Simulation summary

Calculations on Ni2AuIn2 [P3m1, no. 156] (at 8 GPa) with HSE06 yield a V/N of 16 Å^3/atom.
Calculations on La2TiZnAs2O2 [P-4m2] with PET-MAD-S 1.6 (machine-learned potential) yield a V/N of 19 Å^3/atom.
Calculations on ordered Cd0.6Hg0.4S [Imm2, no. 44] (-0.75% biaxial strain in the (001) plane) with HSE06 yield a V/N of 26 Å^3/atom.
Measurements on unstrained ReTe2Cl12 (R-3) find a volume of 28.20 Å³/atom (diffraction). Calculations on ReTe2Cl12 [P-1, no. 2] (-2.4% uniaxial strain along [001]) with r2SCAN+rVV10 yield a V/N of 26 Å^3/atom.
In experiments on HgTe (F-43m), the volume is 34.01 Å³/atom (diffraction). With PBEsol, we obtain for wurtzite HgTe a V/N of 35 Å^3/atom.
With vdW-DF3-opt1, we obtain for BaCu2GaS4 [I-42m, no. 121] a V/N of 21 Å^3/atom.
Calculations on Sn4SSe2Te [P4/mmm, no. 123] with MACE-MPA-0 (machine-learned potential) yield a V/N of 28 Å^3/atom.
Measurements on Ti3Al (P63/mmc) find a volume of 16.72 Å³/atom (300 K, diffraction). With EAM (force field), we obtain for α2-Ti3Al a V/N of 17 Å^3/atom.
Calculations on SbIn3Te6 [P21/m, no. 11] with SevenNet-l3i5+D3(BJ) (machine-learned potential) yield a V/N of 32 Å^3/atom.
Calculations on ordered Al1.5Ga0.5Se3 [Cm, no. 8] with HSE06 yield a V/N of 28 Å^3/atom.
With TM, we obtain for ZrPtGe2 [P4/nmm, no. 129] a V/N of 17 Å^3/atom.
Calculations on ordered InAs0.5Sb0.5 [Pmc21, no. 26] with MACE-MPA-0 (machine-learned potential) yield a V/N of 33 Å^3/atom.
Calculations on HfTiV2Pd12 [I4/mmm] with PBEsol yield a V/N of 15 Å^3/atom.
With LDA, we obtain for Re4S2Se5Te [P3m1, no. 156] a V/N of 19 Å^3/atom.
With PET-OMat-S (machine-learned potential), we obtain for NaLiNb2S4 [P-3m1, no. 164] a V/N of 17 Å^3/atom.
Calculations on CaCu2O3 [Pmmn, no. 59] with optB88-vdW yield a V/N of 13 Å^3/atom.